First-principles data

formula & space group & system & method & remark & result & expt. \\
\hline
GeSi13 & Cm & - & HSE06@PBE & - & calculated E_gap 1.13 eV & - \\
Ag2PbSnS4 & C2/m & -1.6% uniaxial strain along [100] & PBE+D3 & - & density of states within about 0.2 eV of the Fermi energy 0.215 states/eV per atom & - \\
hexagonal WNbSe4 & P-6m2 & -2.4% (0001) biaxial strain & r2SCAN & - & density of states within about 0.2 eV of the Fermi energy 0.435 states/eV per atom & - \\
monoclinic GeSi2O6 & C2 & -0.8% uniaxial deformation along [001] & PBE0 & - & calculated minimum direct band gap 7.420 eV & - \\
Y2MnNiO6 & P-6m2 & - & MACE-MPA-0 (machine-learned potential) & - & lowest zone-centre optic mode frequency (negative when imaginary) 95.74 cm-1 & - \\
monoclinic VTaSi4 & P2 & +2% (100) biaxial strain & PBEsol & - & density of states within about 0.4 eV of the Fermi energy 0.401 states/eV per atom & - \\
cubic AlMn3C & Pm-3m & - & WC & - & density of states within about 0.2 eV of the Fermi energy 1.061 states/eV per atom; spin polarization near EF -46.56 %; largest local magnetic moment (spin contribution) 1.985 μ_B & ordered moment 1.25 μB (perovskite type, for Mn) \\
tetragonal Sn4Ag2HfCa & P4/mmm & - & PET-OMat-S (machine-learned potential) & - & bulk modulus B0 57 GPa & - \\
cubic ScInO3 & Pm-3m & cell parameters taken from InAlO3 & PBE & - & calculated E_gap 0.00 eV & - \\
tetragonal Mn2SmSi2 & I4/mmm & -1% (001) biaxial strain & LDA & - & calculated E_gap 0.00 eV & - \\
monoclinic ordered Si0.5Ge2.5N4 & Pm & -1% uniaxial deformation along [010] & HSE06@PBE & - & calculated minimum direct band gap 4.053 eV & - \\
CaCdSn2 & P4/mmm & +2.4% biaxial strain in the (001) plane & PBE & - & a 4.905 Å; unit-cell parameter c 4.489 Å; ρ 5.995 g/cm3; mean nearest-neighbor separation 3.325 Å; shortest Ca–neighbor distance in the first coordination shell 3.325 Å; longest Ca–X distance (X = first-shell neighbor) 3.468 Å & - \\
orthorhombic Nb2O5 & Pmm2 & +1.6% (010) biaxial strain & PBEsol & doubtful & energy relative to the unstrained structure 8.730 meV atom⁻¹ & - \\
orthorhombic CoHfSi2 & Pmmm & - & PBEsol & - & V/N 13.6 Å3/atom & - \\
tetragonal Ni4ZrAs2 & P4_2/mnm & +2% (001) biaxial strain & PBEsol & - & V/N 13.2 Å3/atom & - \\
trigonal ordered In0.5Ga0.5N & P3m1 & under an applied pressure of 4 GPa & r2SCAN & - & calculated E_gap 0.75 eV & In0.5Ga0.5N (alloy, wurtzite, P63mc): band gap 1.75 eV (film, 295 K, optical absorption) \\
cubic GeO2 & Fm-3m & - & LDA & - & calculated E_gap 0.00 eV & GeO2 (rutile, P42/mnm): band gap 4.68 eV (10 K, optical absorption) \\
monoclinic In2SbAsSeTe5 & Pm & +2% (001) biaxial strain & PBE+D3(BJ) & - & energy relative to the unstrained structure 4.368 meV atom⁻¹; direction-averaged in-plane stress σip (positive for tension) 1.180 GPa & - \\
monoclinic Bi3Nb2Ta & Cm & - & PBE0+D3(BJ) & doubtful: the step to a band edge, which was taken from another method's bands, may not hold here & calculated E_gap 0.45 eV & - \\
cubic AlRbO2 & Fd-3m & +0.8% (001) biaxial strain & PBEsol & - & energy relative to the unstrained structure 0.489 meV atom⁻¹; direction-averaged in-plane stress σip (positive for tension) 0.660 GPa & - \\
monoclinic TiGeSi & C2/c & (001)-plane biaxial strain: +1.6%, cell clamped out of plane & PET-MAD-S 1.6 (machine-learned potential) & - & energy relative to the unstrained structure 5.494 meV atom⁻¹; direction-averaged in-plane stress σip (positive for tension) 3.534 GPa & - \\
cubic Ag3SI & Pm-3m & - & PET-OMAD-S+D3(BJ) (machine-learned potential) & - & V/N 22.0 Å3/atom & volume 23.39 Å³/atom (diffraction) \\
tetragonal AgCuCl2 & P-4m2 & under an applied pressure of 3 GPa & PBEsol & - & volumetric change -6.611 % & - \\
pyrite-type SnO2 & - & - & PBEsol & - & a 5.117 Å; ρ 7.469 g/cm3; mean nearest-neighbor separation 2.090 Å & SnO2 (cassiterite, tetragonal, P42/mnm): density 6.992 g/cm³ (X-ray) \\
cubic AgZr & Pm-3m & - & rVV10 & - & E_form 0.02 eV/atom & - \\
Ti3VO6 & Pm & - & PBEsol & - & density of states within about 0.2 eV of the Fermi energy 0.450 states/eV per atom; spin polarization near EF 0.70 %; largest local magnetic moment (spin contribution) 0.230 μ_B & - \\
cubic Cr & Im-3m & - & r2SCAN & - & bulk modulus B0 285 GPa & bulk modulus 160 GPa (bcc) \\
trigonal VW3S7Se & P3m1 & - & LDA & - & calculated E_gap 0.00 eV & - \\
tetragonal ordered Zr0.5Ti0.5N & P4/mmm & - & r2SCAN & - & density of states within about 0.2 eV of the Fermi energy 0.413 states/eV per atom; mean Fermi velocity ⟨vF⟩ 7.397 10⁵ m/s & - \\
monoclinic MoRb2O4 & - & +1% uniaxial deformation along [100] & PBE & - & hole eff. mass (directional harmonic avg.) 4.210 mₑ; energy relative to the unstrained structure 0.166 meV atom⁻¹; uniaxial tensile stress (negative in compression) 0.307 GPa & - \\
Ti & P6/mmm & +1% biaxial strain in the (10-10) plane & PBE & - & unit-cell parameter c 2.860 Å; ρ 4.575 g/cm3; mean nearest-neighbor separation 2.702 Å; shortest Ti–neighbor distance in the first coordination shell 2.624 Å; longest Ti–X distance (X = first-shell neighbor) 3.019 Å; strain perpendicular to the (10-10) plane -0.660 % & unstrained Ti (P63/mmc): density 4.5 g/cm³ (298 K); unstrained Ti (ω, P6/mmm): a = 4.63, c = 2.81 Å \\
B2 CoFe & - & - & PBE & - & V/N 11.5 Å3/atom & volume 11.66 Å³/atom (diffraction) \\